Calculated properties

| Crystal | Symmetry | System | Theory | Remark | Highest phonon wavenumber at q = 0 (without LO–TO splitting) [cm^-1] | measured |
|---|---|---|---|---|---|---|
| θ-Al<sub>2</sub>Cu | - | under 1.5 GPa | PET-OMAD-S (machine-learned potential) | without LO-TO splitting | 328 | - |
| Ca<sub>2</sub>N | R-3m | under biaxial strain of +0.75% in the (0001) plane | PBEsol | without LO-TO splitting | 399 | - |
| KTaO<sub>3</sub> | Pm-3m | under biaxial strain of +1.2% in the (001) plane | PBEsol | without LO-TO splitting | 533 | unstrained KTaO3 (Pm-3m): highest zone-centre phonon = 543 cm⁻¹ (powder, 300 K, infrared reflectivity) |
| In<sub>2</sub>GaAlN<sub>4</sub> | P-42m | - | PET-OMAD-S (machine-learned potential) | without LO-TO splitting | 641 | - |
| TiWC | P3m1 | - | PET-OMat-S (machine-learned potential) | without LO-TO splitting | 672 | - |
| NbMoGe4 | P4/mmm | - | PET-OMat-S (machine-learned potential) | without LO-TO splitting | 231 | - |
| ZrWAl<sub>6</sub> | P4/mmm | - | SevenNet-l3i5 (machine-learned potential) | without LO-TO splitting | 346 | - |
| InBN<sub>2</sub> | P-4m2 | - | PBE | without LO-TO splitting | 866 | - |
| hcp Mg | - | under biaxial strain of +0.5% in the (0001) plane | PBE | without LO-TO splitting | 266 | unstrained Mg (hcp, P63/mmc): highest zone-centre phonon = 7.23 THz (290 K, Γ3+ mode, from force-constant fit to measured phonon data) |
| W<sub>2</sub>RuAl<sub>5</sub> | P4/mmm | - | PBEsol | without LO-TO splitting | 377 | - |
| perovskite KMgF<sub>3</sub> | - | under biaxial strain of +2.4% in the (001) plane | PBEsol | without LO-TO splitting | 510 | unstrained KMgF3 (Pm-3m): highest zone-centre phonon = 456.7 cm⁻¹ (single crystal, infrared reflectivity at room temperature) |
| KTiS<sub>2</sub> | P-3m1 | - | WC | without LO-TO splitting | 397 | - |
| TaNbP<sub>2</sub> | P-6m2 | - | r2SCAN | without LO-TO splitting | 398 | - |
| RbO<sub>2</sub> | I4/mmm | - | PET-OMAD-S (machine-learned potential) | without LO-TO splitting | 1187 | - |
| BAl<sub>2</sub>As<sub>3</sub> | P3m1 | - | PBEsol | without LO-TO splitting | 628 | - |
| gamma-TiAl | - | under biaxial strain of +3% in the (001) plane | LDA | without LO-TO splitting | 320 | - |
| Ga<sub>3</sub>NAs<sub>2</sub> | I-4m2 | - | PET-OMAD-S (machine-learned potential) | without LO-TO splitting | 436 | - |
| CO2 | I-42d | - | PET-OMAD-S (machine-learned potential) | without LO-TO splitting | 1068 | CO2 (alpha-CO2 (cubic), Pa-3): highest zone-centre phonon = 2344 cm⁻¹ (film, 65 K, infrared transmission spectroscopy) |
| hexagonal HfB<sub>2</sub> | - | under 5 GPa | r2SCAN | without LO-TO splitting | 835 | - |
| TiAgAl<sub>2</sub> | P4/mmm | - | PBE | without LO-TO splitting | 322 | - |
| CsInSe<sub>2</sub> | I4/mcm | - | PET-OMAD-S (machine-learned potential) | without LO-TO splitting | 225 | - |
| B2 MgY | Pm-3m | - | PBEsol | without LO-TO splitting | 229 | - |
| half-Heusler TiPdGe | - | - | PET-OMat-S+D3(BJ) (machine-learned potential) | without LO-TO splitting | 257 | - |
| VP<sub>2</sub> | P6/mmm | - | PET-OMat-S (machine-learned potential) | without LO-TO splitting | 234 | - |